When a (1 0 1̄) slab of monoclinic K₂AuAsS₄ in P2₁/m, #11 is calculated with r2SCAN+rVV10, the surface energy per unit area is 0.24 J/m2.

When CdCN2 in P63/mmc is calculated with DD-RSH-CAM with spin-orbit coupling, the calculated band gap Eg is 4.63 eV.

When CsAlTe2 in I4/mcm is calculated with r2SCAN+rVV10, the formation energy from the elements is -0.98 eV atom⁻¹.

We ran r2SCAN on In2MoS2 in P63/mmc and found that its root-mean-square Fermi speed ⟨v_F²⟩^(1/2) is 11.03 10⁵ m/s, its plasma frequency for light polarized along a is 7.55 eV, its plasma frequency for light polarized along b is 7.55 eV, its c-axis plasma frequency is 2.75 eV and its r2SCAN mean in-plane plasma frequency ωp,∥ is 7.55 eV.

When tetragonal MnAlSi in I4mm, #107 is calculated with DD-r2SCANH, the calculated band gap Eg is 1.31 eV.

We ran r2SCAN+rVV10 on orthorhombic K₂OsO₄ in Pbam, #55 and found that its V/N is 14.8 Å3/atom.

When monoclinic Ni₂ScIn₂SnO₈ in C2/m, #12 is calculated with r2SCAN, the mass density is 6.13 g/cm^3, the decomposition energy (negative if stable) is 121 meV/atom, the atomisation energy per atom is 5.03 eV atom⁻¹ and the DOS at EF is 0.17 per eV per atom.

When a (2 1 0) slab of cubic Ca₆ZrO₈ in Fm3̄m, #225 is calculated with r2SCAN, the surface energy per unit area is 1.31 J/m2.

When ZnGeAs2 in P-4m2 is calculated with HSE06, the V/N is 22.7 Å3/atom. When ZnGeAs2 (I-42d) is measured, the volume is 22.40 Å³/atom (diffraction).

We ran HSE06 on body-centered cubic SF₆ and found that its calculated smallest direct gap is 9.08 eV.

When BaSrSiO3(CN2) in R3c is calculated with r2SCAN, the net spin moment is 0.00 μ_B/atom.

We ran HSE06 on tetragonal AlBAs₂ in I4̄2d, #122 and found that its V/N is 17.8 Å3/atom.

When BeSiB2P4 in I-4 is calculated with r2SCAN, the net spin moment is 0.00 μ_B/atom.

When hexagonal WSiP₃ in P6₃/mmc, #194 is calculated with rev-vdW-DF2, the formation energy from the elements is -0.29 eV atom⁻¹.

We ran r2SCAN on monoclinic La₂(SeO₃)₃ in Cc, #9 and found that its net spin moment is 0.00 μ_B/atom.

We ran HSE06 on tetragonal ordered BeSe₀.₂S₀.₈ in I4̄m2, #119 (temperature: 300) and found that its κL along c at 300 K (HSE06, phonon BTE) is 42.77 W/(m·K).

When trigonal Hf₂ON₂ in P3̄c1, #165 is calculated with r2SCAN, the formation energy from the elements is -2.38 eV atom⁻¹.

We ran HSE06 on tetragonal ZnGa₂SnAs₄ in I4̄, #82 and found that its net spin moment is 0.00 μ_B/atom.

When SmHgW2O8 in P21/c is calculated with r2SCAN+rVV10, the formation energy from the elements is -2.46 eV atom⁻¹.

When alpha-Ta is calculated with r2SCAN, the formation energy from the elements is 0.00 eV atom⁻¹.

We ran r2SCAN on rhombohedral BaPbFeMoO₆ in R3m, #160 and found that its V/N is 12.9 Å3/atom.

We ran r2SCAN+U on trigonal Ni₃PdPt₂O₉ in P3̄, #147 and found that its bulk modulus is 202 GPa.

We ran r2SCAN on a (1 0 1) slab of chalcopyrite ZnSiSb₂ and found that its surface energy per unit area is 0.58 J/m2.

We ran r2SCAN+rVV10 on a (0 0 1) slab of monoclinic Ge₂SiH₂SeCl₂ in P2₁/c, #14 and found that its surface energy per unit area is 0.08 J/m2.

We ran Boltzmann equation in r2SCAN on trigonal ZnBe₇O₈ in P3m1, #156 (temperature: 300) and found that its κl,avg at T = 300 K (r²SCAN) is 45.0 W/(m·K), its worst-direction phonon thermal conductivity kph at 300 K (Boltzmann transport, r2SCAN) is 41.70 W/(m·K), its max/min LTC anisotropy at 300 K (DFT-r2SCAN + BTE) is 1.24 and its average phonon broadening relative to mode frequency at 300 K from the BTE with the r2SCAN functional is 0.41 %.

We ran r2SCAN on SrCaNi2H6 in P4/mmm and found that its formation energy from the elements is -0.48 eV atom⁻¹.

When rhombohedral VSbO₃ in R3̄, #148 is calculated with HSE06, the calculated band gap Eg is 2.62 eV.

We ran MPB, on r2SCAN with the gap of HSE06 on rhombohedral Sr₂AlTa₃O₁₁ in R3̄c, #167 and found that its shortest wavelength with anomalous dispersion in a waveguide is 593 nm.

We ran r2SCAN on Ti5Sn2H8 in Cmmm and found that its mass density is 5.31 g/cm^3, its decomposition energy (negative if stable) is 47 meV/atom, its atomisation energy per atom is 3.67 eV atom⁻¹ and its DOS at EF is 0.37 per eV per atom.

When a (101̄1) slab of rhombohedral ScGa₂RhO₆ in R3̄m, #166 is calculated with r2SCAN (remark: perhaps lowered by a distortion), the surface energy per unit area is 1.59 J/m2.

When orthorhombic ordered Ta₀.₂₅Nb₀.₇₅C in Cmmm, #65 is calculated with phonons alone in r2SCAN, at 300 K, the r2SCAN electron mean free path at 300 K is 3.4 nm.

We ran r2SCAN+U on Nb5V4O12 in Pm and found that its net spin moment is 0.00 μ_B/atom.